DFT results

| formula | symmetry | system | theory | result | lab value |
|---|---|---|---|---|---|
| CaCr2O4 | I41/amd | - | DFT (LDA) | largest on-site spin moment 2.829 Bohr magnetons | CaCr2O4 (Pnma): ordered moment 2.88 μB (for Cr, 1.5 K, neutron powder diffraction) |
| GaBO2S | Ima2 | - | HSE06@PBE | calculated minimum direct energy gap 3.377 eV | - |
| barium hafnium sulfide (BaHfS3) | P3m1, trigonal | (11-20) slab, 6.7 Å film | PBE0@PBE | calculated minimum direct energy gap 3.717 eV | - |
| YScInN3 | I4mm | - | DFT (PBEsol) | orientationally averaged effective hole mass (harmonic average) 0.378 mₑ; Voigt–Reuss–Hill shear modulus 109.1 GPa; Hill-averaged Young's modulus 271.7 GPa; elastic stiffness c11 345.1 GPa; elastic stiffness c12 74.72 GPa | - |